Computed values

crystal, space group, case, method, remark, result, experiment
SnSiO4, #65, "In replacing Si (In_Si), site fraction 1/4", B3LYP, doubtful, net spin magnetisation per cell 0.000 μ_B; maximum local spin moment 0.000 μ_B, -
silver tantalate, #167, "neutral Ta-site vacancy (V_Ta), supercell size: 40 atoms", DFT (PBEsol), -, net spin magnetisation per cell 0.999 μ_B; maximum local spin moment 0.312 μ_B, -
TiNi2AuZn2(110), #99, 6.3 Å thin film, revPBE, -, workfunction 3.9 eV, -
Ti3MoN2, #44, "neutral Mo antisite on the Ti site (Mo_Ti) (site 3 of 3), in-plane biaxial strain of -3%, (001)-oriented ({001} in the tetragonal setting), supercell size 30 atoms, elemental reference states", r2SCAN meta-GGA, -, E_form 1.8 eV, -
titanium dioxide, #180, -, HSE06 hybrid DFT, -, computed band gap Eg 4.9 eV, "TiO2 (anatase, I41/amd): band gap = 3.2 eV (bulk)"
Hf3Ti3C2N4, #8, "neutral C-site vacancy (V_C) (next to 2 Hf and 4 Ti), supercell size: 36 atoms", r2SCAN meta-GGA, -, "avg. 1NN radial relaxation around the defect (+ outward, − inward) 0.137 Å; maximum displacement of a host atom from its unrelaxed position 0.222 Å", -
Pt3SeS5, #146, "2D form, 1 ML", optB88-vdW, doubtful, CBM depth below vacuum 4.8 eV, -
WZrS2Te2, #187, "As replacing Te (As_Te), site fraction 1/8", rev-vdW-DF2, -, electronic DOS in a window of about ±0.4 eV centered on the Fermi energy 0.510 states/eV per atom, -
Bi4Sb2Te9, #12, "2D form, 1 ML", HSE06@PBE, -, CBM depth below vacuum 4.1 eV, -
Hf3Ta2S6Se4, P3m1, "As substituting for Se (site 4 of 4), 1 in 12", rev-vdW-DF2, doubtful: it includes the strain energy of another functional's geometry, substitution energy E_sub 2.0 eV, -
Ga2Al3P4As(11-20), #160, 3.9 Å thin film, DFT (PBE), -, mean nearest-neighbor separation 2.320 Å; vertical distance between the film's topmost and bottommost nuclei 2.669 Å; shortest nearest-neighbor distance 2.300 Å, -
SbGa2P2As(100), #44, 7.8 Å thin film, PET-OMAD-S (machine-learned potential), -, surface energy per unit area 0.7 J/m2, -
Al2AsP, Cm, -, DFT (PBEsol), -, mass density 3.066 g cm⁻³; mean nearest-neighbor separation 2.393 Å; a-axis lattice constant 14.60 Å; unit-cell parameter b 3.937 Å; c 6.810 Å; β (conventional cell) 117.8 degrees, -
Al4PAsSb2, #160, -, MACE-MPA-0 (machine-learned potential), -, cell volume per atom 26 A^3/atom, -
Fe2SSe, #11, "2D form, 1 ML", rVV10, doubtful, workfunction 4.7 eV, -
hcp Fe, P63/mmc, "(10-11) surface, 11.2 Å film", DFT (PBE), doubtful, mean nearest-neighbor separation 2.361 Å; vertical distance between the film's topmost and bottommost nuclei 9.479 Å; shortest nearest-neighbor distance 2.299 Å, -
Ge7Si, #31, "neutral Ge-site vacancy (V_Ge) (site 2 of 7), Ge-rich limit, 32-atom supercell", DFT (PBEsol), doubtful, E_form 2.6 eV, -
rock-salt cadmium sulfide, #225, -, DFT (PBE), -, cell volume per atom 21 A^3/atom, CdS (F-43m): volume = 24.81 Å³/atom (diffraction)
PtSn2, -, "(111) thin film, around 11 Å in thickness", DFT (PBE), -, electronic DOS in a window of about ±0.2 eV centered on the Fermi energy 0.408 states/eV per atom, -
YSc3B8, #191, -, r2SCAN meta-GGA, -, electronic DOS in a window of about ±0.4 eV centered on the Fermi energy 0.282 states/eV per atom; mixing energy relative to ScB2 and YB2 in the P6/mmm structure 23.69 meV per atom, -
Ga4TeSe3, P3m1, "Cl substituting for Se (site 2 of 3), 1 in 12", PBE+D3(BJ), -, computed occupied-unoccupied gap 0.000 eV, -
ScCd3, #194, -, DFT (PBE), -, cell volume per atom 22 A^3/atom, volume = 21.05 Å³/atom (diffraction)
GaAlSb2, P3m1, "(11-20) surface, 4.4 Å film", r²SCAN+rVV10, -, ionization energy 5.5 eV, -
Si2GeSn, #160, "neutral interstitial Sn (Sn_i), 52-site supercell, all Δμ = 0 relative to the elemental phases", DFT (PBE), -, E_form 2.5 eV, -
Hf4TiC2N3, #8, "Zr replacing Hf (Zr_Hf) (site 2 of 4), site fraction 1/12", r2SCAN meta-GGA, -, electronic DOS in a window of about ±0.4 eV centered on the Fermi energy 0.246 states/eV per atom, -
MgSn3O4, #107, "neutral O-site vacancy (V_O), 32-site supercell, all Δμ = 0 relative to the elemental phases", r²SCAN+rVV10, doubtful: it includes the strain energy of another functional's geometry, E_form 4.9 eV, -
Pt3S2Se4, P3m1, "neutral Pt vacancy (site 3 of 3), 36-atom cell", r²SCAN+D3(BJ), -, "avg. 1NN radial relaxation around the defect (+ outward, − inward) 0.066 Å; maximum displacement of a host atom from its unrelaxed position 0.317 Å", -
ZnMn2S4, #227, -, PW91, -, electronic DOS in a window of about ±0.4 eV centered on the Fermi energy 0.629 states/eV per atom; electron spin polarization in an energy window around EF -54.48 %; maximum local spin moment 2.124 μ_B, -
Ni4InSb, #187, -, DFT (PBE), -, electronic DOS in a window of about ±0.4 eV centered on the Fermi energy 0.654 states/eV per atom, -
rutile GeO2, P42/mnm, -, SevenNet-l3i5+D3(BJ) (machine-learned potential), -, ΔHf -1.7 eV/atom, "formation enthalpy = -580.2 kJ/mol (crII, 298.15 K)"
GeSi4C4Sn, #8, "neutral Ge antisite on the C site (Ge_C) (site 3 of 4), supercell size: 30 atoms", PBE+D3(BJ), -, electronic DOS in a window of about ±0.4 eV centered on the Fermi energy 0.150 states/eV per atom, -
LuYIr6B2C2, P-6m2, -, revPBE, doubtful: it includes the strain energy of another functional's geometry, mixing energy relative to LuYIr6B4 and LuYIr6C4 in the P6/mmm structure -5.548 meV per atom, -